formula & symmetry & experiment & method & mean atomic volume [Å^3/atom] \\
\hline
TmAlO3 & P63/mmc & - & DFT-r2SCAN & 11 \\
ThAlGeSi & P-3m1, #164 & - & DFT-r2SCAN & 22 \\
KVN2 & P4/nmm, #129 & - & DFT-r2SCAN & 15 \\
AgAlGe2O6 & C2/c, #15 & - & DFT-r2SCAN & 11 \\
LiBa2YSi2 & P-4m2, #115 & - & r2SCAN+rVV10 & 30 \\
Ni4BiSb3 & Pmm2, #25 & - & DFT-r2SCAN & 18 \\
Ga2Al2C3 & F-43m, #216 & - & DFT-r2SCAN & 12 \\
stishovite (SiO2) & P42/mnm, #136 & volume 7.75 Å³/atom (diffraction) & DFT-r2SCAN & 8 \\
CsSrF3 & Pm-3m & - & DFT-r2SCAN & 22 \\
Sn2SiO4 & C2/c, #15 & - & r2SCAN+rVV10 & 18 \\
SnTe & Pnma & SnTe (Fm-3m): volume 31.55 Å³/atom (diffraction) & r2SCAN+rVV10 & 32 \\
SrCaBe4As4 & P4/mmm, #123 & - & r2SCAN+rVV10 & 18 \\